NaYS2 [R-3m] was studied in r²SCAN, where its formation energy equals -2.15 eV/atom.

Within HSEsol, rhombohedral CaSb₂Te₄ [R3̄m] is found to have a formation energy of -0.58 eV/atom.

cubic perovskite KUO₃ was studied in r²SCAN, where its formation energy equals -3.20 eV/atom. In experiments on it, the formation enthalpy is -1522.9 kJ/mol (powder, 298.15 K, solution calorimetry).

orthorhombic GdCoAl₄ [Pmma] was studied in r²SCAN, where its formation energy equals -0.51 eV/atom.

Within r²SCAN, K2NiF4-type strontium orthotitanate is found to have a formation energy of -3.36 eV/atom. In the lab, it shows a formation enthalpy of -2288 kJ/mol, or -3.387 eV/atom (298 K, Kubaschewski's thermochemical tables).

tetragonal Nb₃Be₂ [P4/mbm] was studied in r²SCAN, where its formation energy equals -0.15 eV/atom.

Within r²SCAN, cobalt blue (CoAl₂O₄) is found to have a formation energy of -2.72 eV/atom. As measured, CoAl2O4 (Fd-3m) has a formation enthalpy of -1947 kJ/mol (298 K).

rhombohedral ZnMnTi₂O₆ [R3̄] was studied in r2SCAN+U, where its formation energy equals -2.75 eV/atom.

Within r²SCAN, Ba2ScOsO6 [Fm-3m] is found to have a formation energy of -2.80 eV/atom.

Ba2BiIrO6 [R-3] was studied in r²SCAN, where its formation energy equals -1.90 eV/atom.

rhombohedral HgGa₄P₄Se [R3m] was studied in r²SCAN, where its formation energy equals -0.45 eV/atom.

Within r2SCAN+rVV10, tetragonal CuInGeSe₄ [I4̄] is found to have a formation energy of -0.45 eV/atom.